We ran SevenNet-l3i5 (machine-learned potential) on antifluorite Li2S in Fm-3m (+3.6% biaxial strain in the (110) plane) and found that its mean atomic volume is 16.5 Å^3/atom. In the lab, unstrained Li2S (Fm-3m) shows a volume of 15.62 Å³/atom (diffraction).
When MoSSe in P3m1, No. 156 (+0.75% isotropic strain within the (0001) plane) is calculated with DFT (LDA), the harmonic mean of the directional hole effective masses is 0.749 m_0.
We ran PET-OMAD-S+D3(BJ) (machine-learned potential) on wurtzite AlN in P63mc (remark: without LO-TO splitting) and found that its maximum zone-center phonon frequency (no LO-TO splitting) is 727 cm⁻¹. Experiment gives AlN (F-43m) a highest zone-centre phonon of 646 cm⁻¹ (film, infrared spectroscopic ellipsometry).
We ran DFT-PBE on TiW intermetallic in Pm-3m, No. 221 (uniaxially strained by -2.4% along [111]) and found that its frequency of the lowest Γ-point optical mode (negative values denote imaginary frequencies) is 238.8 cm⁻¹.
We ran r²SCAN+D3(BJ) on In8TeSSe6 in Cm (-0.8% biaxial strain in the (100) plane) and found that its effective mass of electrons is 0.13 m_0.
We ran DFT-PBEsol on hafnium molybdenum nitride (HfMoN2) in P-3m1, No. 164 and found that its formation energy per atom is -1.11 eV atom⁻¹.
We ran SevenNet-l3i5 (machine-learned potential) on cobalt nickel boride (CoNi3B2) in Fmm2, No. 42 (-0.75% isotropic strain within the (001) plane) and found that its mean atomic volume is 8.6 Å^3/atom.
We ran DFT-PBEsol on Ni2Cu5 in C2/m (+1.2% biaxial strain in the (001) plane) and found that its longest Cu bond length in the first coordination shell is 2.548 angstrom and its lattice strain Δd/d_0 of the (001) planes is -1.405 %.
When yttrium indium nitride (YInN2) in P4/mmm, No. 123 (-2% isotropic strain within the (001) plane) is calculated with DFT-PBEsol, the electronic density of states at the Fermi level N(E_F) is 0.013 states/eV per atom, the elastic strain energy is 12.56 meV atom⁻¹ and the mean in-plane stress (negative in compression) is -7.708 GPa.
When titanium tungsten oxide (TiWO4) in Cmmm, No. 65 (-2.4% isotropic strain within the (001) plane) is calculated with CHGNet 0.3.0 (machine-learned potential) (remark: doubtful: it relaxed to a cell whose proportions differ from the given one's by over 8%), the mean atomic volume is 11.3 Å^3/atom.
When cadmium tin zinc oxide (CdSn2ZnO4) in P4mm, No. 99 is calculated with DFT (LDA), the effective mass of electrons is 0.45 m_0.
We ran CHGNet 0.3.0 (machine-learned potential) on lanthanum ruthenium aluminum oxide (La2RuAlO6) in P4/mmm, No. 123 and found that its mean atomic volume is 11.9 Å^3/atom.